DFT results

r²SCAN predicts that MgNiO2 (C2/m) (remark: not the ground state) has a volume per atom of 9.1 Å3/atom.
SCAN predicts that cubic lead titanium oxide (No. 221) (Pmmm prior to relaxation) has a volume per atom of 12.2 Å3/atom. Experiment gives PbTiO3 (P4mm) a volume of 12.63 Å³/atom (diffraction).
GGA-PBEsol gives TiWO$_4$ (No. 65) a volume per atom of 10.7 Å3/atom.
vdW-DF-cx predicts that body-centered tetragonal zinc monoxide (+3% equibiaxial strain in (001)) has a volume per atom of 12.9 Å3/atom. Experimentally, unstrained ZnO (P63mc) has a volume of 11.90 Å³/atom (293 K, diffraction).